crystal & symmetry & case & theory & maximum local spin moment [μ_B] & measured \\
\hline
KRbMn2F6 & Fm-3m & - & rSCAN & 4.581 & - \\
CrSBr (chromium sulfide bromide) & - & ultrathin sheet, uniaxially strained in-plane by +1.2%, normal to a shortest lattice vector & PBE+U & 2.981 & - \\
Sr$_2$MnGa$_2$O$_6$ & Cmce, no. 64 & - & DFT-r2SCAN & 4.540 & - \\
alpha-FeSO4 & Cmcm & spins alternating (001) planes & revPBE & 3.635 & FeSO4 (CrVO4 type, Cmcm): ordered moment 4.1 μB (for Fe) \\
VMoSe4 & P-6m2 & - & rev-vdW-DF2 & 0.839 & - \\
Li5VO4 & Pmn21 & - & DFT-r2SCAN & 1.760 & - \\
cadmium chromium sulfide thiospinel & - & - & RPBE & 2.770 & ordered moment 3 μB (normal cubic spinel, single crystal, for Cr, 2 K, SQUID magnetometry) \\
VSSe & - & ultrathin sheet & DFT-HSE06 & 1.219 & - \\